Na3B20 (Cmmm): calculated and measured properties

Volume
- calculated, r²SCAN: 9.48 Å³/atom
- measured: 9.62 Å³/atom (diffraction)